Simulation summary

SnPtO4 (P2/m) by DFT (r2SCAN) (remark: without LO-TO splitting) => highest Γ-point phonon frequency 786 cm^-1
Ca4P6N12S (I-43m) by DFT (r2SCAN) (remark: without LO-TO splitting) => highest Γ-point phonon frequency 1243 cm^-1
Ag8Ca3 (Im-3m) by DFT (r2SCAN) (remark: has imaginary modes; without LO-TO splitting) => highest Γ-point phonon frequency 180 cm^-1
AlInZnF6 (Imma) by DFT (r2SCAN) (remark: has imaginary modes; without LO-TO splitting) => highest Γ-point phonon frequency 629 cm^-1
VSrTeO6 (P312) by DFT (r2SCAN) (remark: without LO-TO splitting) => highest Γ-point phonon frequency 691 cm^-1
MnPO4 (manganic phosphate) (C2/c) by r²SCAN+U (remark: without LO-TO splitting) => highest Γ-point phonon frequency 1134 cm^-1
SnSrS3 (Pnma) by DFT (r2SCAN) (remark: without LO-TO splitting) => highest Γ-point phonon frequency 339 cm^-1
Ga2AsS4 (P4/nnc) by DFT (r2SCAN) (remark: has imaginary modes; without LO-TO splitting) => highest Γ-point phonon frequency 407 cm^-1
InSe2 (C2/m) by r²SCAN+rVV10 (remark: without LO-TO splitting) => highest Γ-point phonon frequency 264 cm^-1
γ-dipotassium carbonate by DFT (r2SCAN) (remark: without LO-TO splitting) => highest Γ-point phonon frequency 1493 cm^-1
CsBi(SeO4)2 (R-3) by DFT (r2SCAN) (remark: without LO-TO splitting) => highest Γ-point phonon frequency 959 cm^-1
IrGaSrO5 (C2/c) by DFT (r2SCAN) (remark: without LO-TO splitting) => highest Γ-point phonon frequency 767 cm^-1
TiHfCrO6 (P42nm) by r²SCAN+U (remark: has imaginary modes; without LO-TO splitting) => highest Γ-point phonon frequency 810 cm^-1
GaCdSm (P-62m) by DFT (r2SCAN) (remark: without LO-TO splitting) => highest Γ-point phonon frequency 170 cm^-1
Pd4SrO8 (R-3m) by PBEsol+U (remark: without LO-TO splitting) => highest Γ-point phonon frequency 579 cm^-1
Sr2Fe2O5 (Ima2) by r²SCAN+U (remark: without LO-TO splitting) => highest Γ-point phonon frequency 695 cm^-1 [experimental value: highest zone-centre phonon 660 cm⁻¹ (Raman)]
ordered SnSe1.5S0.5 (Pm) by r²SCAN+rVV10 (remark: without LO-TO splitting) => highest Γ-point phonon frequency 299 cm^-1
layered antiperovskite Li7O2Br3 (I4/mmm) by DFT (r2SCAN) (remark: without LO-TO splitting) => highest Γ-point phonon frequency 597 cm^-1
InNiAg2F8 (P2/m) by r²SCAN+U (remark: without LO-TO splitting) => highest Γ-point phonon frequency 481 cm^-1
V2OF5 (P1) by r²SCAN+U (remark: without LO-TO splitting) => highest Γ-point phonon frequency 831 cm^-1
Ga2O3 (gallium(III) oxide) (Pbcn) by DFT (r2SCAN) (remark: without LO-TO splitting) => highest Γ-point phonon frequency 736 cm^-1 [experimental value: Ga2O3 (β, C2/m): highest zone-centre phonon 763 cm⁻¹ (298 K, Ag(10), highest Raman-active mode)]
GaInS3 (P61) by DFT (r2SCAN) (remark: without LO-TO splitting) => highest Γ-point phonon frequency 377 cm^-1
V2MoSiO6 (P1) by r²SCAN+U (remark: without LO-TO splitting) => highest Γ-point phonon frequency 747 cm^-1
ordered Mg0.25Hg0.5Cd0.25S (I-42m) by r²SCAN+rVV10 (remark: without LO-TO splitting) => highest Γ-point phonon frequency 343 cm^-1
RuSn2 (I4/mcm) by DFT (r2SCAN) (remark: without LO-TO splitting) => highest Γ-point phonon frequency 229 cm^-1
SbSCl (Pnma) by r²SCAN+rVV10 (remark: has imaginary modes; without LO-TO splitting) => highest Γ-point phonon frequency 328 cm^-1
3R-tungsten disulphide by r²SCAN+rVV10 (remark: without LO-TO splitting) => highest Γ-point phonon frequency 438 cm^-1 [experimental value: WS2 (P63/mmc): highest zone-centre phonon 438 cm⁻¹ (at 300 K, by infrared reflectance, on a pressed pellet)]
Bi2Pt4Ti3Sb2 (I-42m) by DFT (r2SCAN) (remark: without LO-TO splitting) => highest Γ-point phonon frequency 263 cm^-1
FeSn2 (iron distannide) (I4/mcm) by DFT (r2SCAN) (remark: without LO-TO splitting) => highest Γ-point phonon frequency 198 cm^-1
TaMgF6 (C2/m) by DFT (r2SCAN) (remark: has imaginary modes; without LO-TO splitting) => highest Γ-point phonon frequency 671 cm^-1
MnFeP2O8 (P21/m) by r²SCAN+U (remark: without LO-TO splitting) => highest Γ-point phonon frequency 1205 cm^-1
Tl3Ge2Br7 (I4/mmm) by r²SCAN+rVV10 (remark: has imaginary modes; without LO-TO splitting) => highest Γ-point phonon frequency 166 cm^-1